Simulation summary

Crystal & Space group & System & Theory & Remark & Result & measured \\
\hline
monoclinic Ag$_2$Te$_2$S & C2/m & - & GGA-PBEsol & - & elastic Debye temperature 131.4 K & - \\
orthorhombic VNb$_4$N$_5$ & Amm2 & - & MACE-MPA-0 (machine-learned potential) & - & shear modulus (Hill average) 150.2 GPa; Young's modulus (Hill average) 394.9 GPa; Poisson's ratio (Hill average) 0.314; longitudinal speed of sound in a polycrystal 8.473 km/s; transverse speed of sound in a polycrystal 4.409 km/s; elastic Debye temperature 669.0 K & - \\
Sr2ScSbO6 & I4/m & +0.8% biaxial strain in the (110) plane & MACE-MPA-0 (machine-learned potential) & - & energy relative to the unstrained cell 1.650 meV/atom; mean in-plane stress, positive in tension 2.422 GPa & - \\
rhombohedral AlPt$_3$Hf$_2$ & R-3m & - & AM05 & - & volume 16.4 Å³/atom & - \\
tetragonal CdCa$_4$Ba & P4/mmm & +3% (001) biaxial strain & HSEsol & - & volume 41.0 Å³/atom & - \\
cubic Ni$_3$MgS$_4$ & P-43m & - & vdW-DF3-opt2 & - & density of states within about 0.2 eV of the Fermi level 0.845 states/eV per atom & - \\
tetragonal Ga$_2$PdY$_3$ & P4/mmm & - & r²SCAN & - & lowest optical phonon at the zone centre (negative if imaginary) 71.48 cm⁻¹ & - \\
tetragonal HgAg$_2$GeS$_4$ & I-42m & - & HSE & - & hole mass (harmonic mean over directions) 0.370 m_e & - \\
trigonal Cu$_2$BaGeS$_4$ & P3$_1$21 & at 2 GPa & GGA-PBEsol & - & volume 20.4 Å³/atom & Cu2BaGeS4 (P31) at ambient pressure: volume = 21.65 Å³/atom (diffraction) \\
trigonal CdLiRbO$_2$ & P3m1 & - & MACE-MPA-0 (machine-learned potential) & without LO-TO splitting & highest zone-center phonon frequency 467 cm-1 & - \\
triclinic AlTlZnS$_3$Te & P1 & - & r²SCAN & doubtful & hole mass (harmonic mean over directions) 0.342 m_e & - \\
trigonal ScGe$_2$SbSe$_5$ & P3m1 & - & rVV10 & - & formation energy -0.61 eV/atom & - \\
tetragonal ordered RbNa$_{0.5}$Li$_{0.5}$Se & P-4m2 & at the lattice parameters of Rb$_2$NaLiS$_2$ & evGW@r²SCAN & - & computed band gap 5.00 eV & - \\
orthorhombic Pt$_5$Mn & Cmmm & - & rev-vdW-DF2 & - & density of states within about 0.2 eV of the Fermi level 1.062 states/eV per atom; spin polarisation near the Fermi level 20.15 %; largest spin moment on one atom 3.718 μB & - \\
orthorhombic In$_3$Zn$_3$Ag$_3$TiZr$_2$ & Cmm2 & - & GGA-PBEsol & - & bulk modulus 106 GPa & - \\
tetragonal CuScTe$_2$ & P-42$_1$m & - & r²SCAN+D3(BJ) & doubtful & mean electronic relative permittivity 14.07; long-wavelength refractive index (mean over directions) 3.751 & - \\
rhombohedral ordered GeSe$_{0.5}$Te$_{0.5}$ & R3m & +3% (0001) biaxial strain & LDA (VWN) & - & computed smallest direct gap 0.952 eV & - \\
orthorhombic PbTi$_2$ & Cmcm & - & HSE & doubtful: it relaxed to a cell whose proportions differ from the given one's by over 8% & volume 18.9 Å³/atom & - \\
orthorhombic NiMgO$_2$ & Pmmm & - & r²SCAN & doubtful & hole mass (harmonic mean over directions) 1.526 m_e & - \\
monoclinic SbScSe$_2$Te & Cm & - & r²SCAN+D3(BJ) & - & mean distance from Se to its 3 nearest neighbours 2.719 Å & - \\
orthorhombic ordered In$_{0.5}$Al$_{0.5}$BSb$_2$ & Pmm2 & - & r²SCAN & - & density 5.465 g/cm³; mean distance to the nearest neighbour 2.454 Å; lattice constant a 4.044 Å; lattice constant b 8.103 Å; lattice constant c 6.031 Å; mean distance from Sb to its 2 nearest neighbours 2.380 Å & - \\
AgAuSn2 & P4/mmm & on the lattice of AgInSn2 & HSEsol & without LO-TO splitting & highest zone-center phonon frequency 78 cm-1 & - \\
trigonal BiTa$_2$Li$_3$O$_9$ & P-3m1 & - & GGA-PBEsol & - & volume 12.7 Å³/atom & - \\
tetragonal Pd$_2$TiSc & P4/mmm & - & GGA-PBEsol & - & density of states within about 0.2 eV of the Fermi level 1.204 states/eV per atom; mean Fermi velocity 3.307 10⁵ m/s; Drude plasma energy (mean over directions) 5.313 eV; Drude plasma energy (in the basal plane) 5.490 eV; Drude plasma energy (along c) 4.940 eV; resistivity times mean free path, ρλ (mean over directions) 6.976 10⁻¹⁶ Ω m² & - \\